Cu2Mn3O8 (C2/m): calculated and measured properties

Density: calculated: GGA-PBE 5.22 g/cm³; HSE 5.34 g/cm³; r²SCAN 5.36 g/cm³; PBE+U 5.07 g/cm³; r²SCAN+U 5.33 g/cm³; r²SCAN+rVV10 5.43 g/cm³ | lab: 5.23 g/cm³ (monoclinic, single crystal, directly measured density, not X-ray)
Volume: calculated: r²SCAN+U 10.08 Å³/atom; r²SCAN 10 Å³/atom; GGA-PBE 10.28 Å³/atom; PBE+U 10.58 Å³/atom; HSE 10.04 Å³/atom; r²SCAN+rVV10 9.89 Å³/atom | lab: 10.04 Å³/atom (diffraction)